Computed values

Task: estimate the r²SCAN result for ScInS$_{2}$ (space group R3m).
Answer: volume 22.8 Å³/atom

Task: estimate the MS-PBEl result for Sr$_{2}$CaInO (space group P4/mmm).
Answer: volume 27.5 Å³/atom

Task: estimate the PET-OMAD-S (machine-learned potential) result for K2PtCl6-type Rb$_{2}$WCl$_{6}$.
Answer: volume 26.5 Å³/atom
When it is measured, the volume is 27.42 Å³/atom (293 K, diffraction).

Task: estimate the r2SCAN+D3(BJ) result for PdSnS$_{4}$ (space group C2/m).
Answer: volume 20.5 Å³/atom

Q: What does HSE give for HgTe (space group F-43m) (-3% biaxial strain in the (001) plane)?
A: The volume is 34.6 Å³/atom.
Experimentally, unstrained HgTe (F-43m) has a volume of 33.85 Å³/atom (diffraction).

Task: estimate the vdW-DF-cx result for MnAu$_{5}$ (space group P$\bar{6}$2m).
Answer: volume 16.7 Å³/atom

Q: What does HISS give for B1 TaC?
A: The volume is 10.9 Å³/atom.
Experiment gives it a volume of 11.04 Å³/atom (diffraction).

Task: estimate the GGA-PBEsol result for AlNO$_{4}$ (space group I$\bar{4}$).
Answer: volume 10.9 Å³/atom

Q: What does SOGGA give for InP (space group I4/m) (P = 1 GPa)?
A: The volume is 20.3 Å³/atom.
Experimentally, InP (F-43m) at ambient pressure has a volume of 25.03 Å³/atom (diffraction).

Task: estimate the r²SCAN result for CuAsS (space group P$\bar{3}$m1) (under biaxial strain of -2.4% in the (10$\bar{1}$0) plane).
Answer: volume 18.8 Å³/atom
As measured, unstrained CuAsS (Pnma) has a volume of 19.37 Å³/atom (diffraction).

Q: What does r²SCAN give for SrIr3B2 (space group P6/mmm)?
A: The volume is 13.7 Å³/atom.

Q: What does r²SCAN give for InGa$_{4}$P$_{5}$ (space group I$\bar{4}$)?
A: The volume is 21.2 Å³/atom.